CoFePtNi (P4mm) by DFT-LDA => net magnetic moment μ 1.39 μ_B/atom; vs measured: Fe0.25Co0.25Ni0.25Pt0.25 (alloy, Fm-3m): saturation moment per atom 1.456 μB (50 K, isothermal magnetization curve)
trigonal HgZn3Se3Te (P3m1) by Stillinger-Weber (force field) => lowest q = 0 optical phonon frequency ν_opt (minus sign if imaginary) 37.69 1/cm
chalcopyrite CuAlSe2 by DFT (PBEsol) => calculated electronic band gap 0.95 eV; vs measured: band gap 2.7 eV (chalcopyrite, 298 K)
laitakarite (Bi4Se3) by r2SCAN+D3(BJ) => volume 30.6 Å3/atom; vs measured: volume 30.08 Å³/atom (diffraction)
ZrRuOsAl (F-43m) by TM => heat of formation -0.53 eV per atom
Ge2SeTe, sheet, +0.75% biaxial strain in its plane by evGW0@PBEsol => calculated Eg^dir 1.160 eV
monoclinic C26H28N4O2 (P21/c), under 0.5 GPa by HSE06+D3(BJ) (remark: doubtful: the cell isn't fully relaxed) => lowest q = 0 optical phonon frequency ν_opt (minus sign if imaginary) 30.02 1/cm
tetragonal LaNi2Al2 (P4/nmm) by DFT (r2SCAN) => calculated electronic band gap 0.00 eV